| crystal | space group | system | functional | result | expt. |
|---|---|---|---|---|---|
| tetragonal V3Cu2 | I4/mmm | - | PET-MAD-S 1.6 (machine-learned potential) | elastic tensor component C44 65.51 GPa; Poisson's ratio νH in the Hill approximation 0.343; longitudinal wave speed cL in a polycrystal 5.705 km s⁻¹; isotropic aggregate VS 2.790 km s⁻¹; Debye temperature from elastic wave velocities 401.6 K | - |
| hexagonal WCu5 | P-62m | fixed WRu5 cell | DFT-HSE06 | N(E) within ~0.2 eV of EF 0.298 states/eV per atom | - |
| rhombohedral Cd2Mg2SeTe3 | R3m | - | DFT-r2SCAN | crystal density 4.673 g/cm3; avg. NN distance rNN 2.749 Å; a-axis lattice constant 4.517 Å; cell parameter along the c axis 44.35 Å; average Mg-site bond length (4 nearest neighbors) 2.750 Å | - |
| BaIrRhO6 | P312 | - | HISS+SOC | average volume per atom 15 Å^3/atom | - |
| tetragonal BaRhGe3 | I4mm | - | vdW-DF-C09 | average volume per atom 21 Å^3/atom | - |
| tetragonal TiCoSi | P4/nmm | under 15 GPa pressure | BEEF-vdW | average volume per atom 12 Å^3/atom | - |
| rhombohedral SrCaNI | R3m | - | PET-MAD-S 1.6 (machine-learned potential) | elastic tensor component C44 27.94 GPa; Poisson's ratio νH in the Hill approximation 0.234; longitudinal wave speed cL in a polycrystal 4.496 km s⁻¹; isotropic aggregate VS 2.649 km s⁻¹; Debye temperature from elastic wave velocities 299.4 K | - |
| orthorhombic RuS2 | Pnnm | - | DFT-PBEsol | average volume per atom 15 Å^3/atom | RuS2 (Pa-3): volume 14.72 Å³/atom (diffraction) |
| tetragonal LaAg2Al2 | I4/mmm | fixed LaAg2Sn2 cell | HISS | computed E_gap 0.0 eV | - |
| orthorhombic MgHg2ZnTe2S2 | Fmm2 | - | DFT-PBEsol | enthalpy of formation -0.5 eV atom⁻¹ | - |
| hexagonal ZrPd2Sn | P63/mmc | - | optB86b-vdW | N(E) within ~0.2 eV of EF 0.644 states/eV per atom | - |
| AuGa2AlSb4 | C2/m | - | DFT (LDA) | N(E) within ~0.2 eV of EF 0.499 states/eV per atom | - |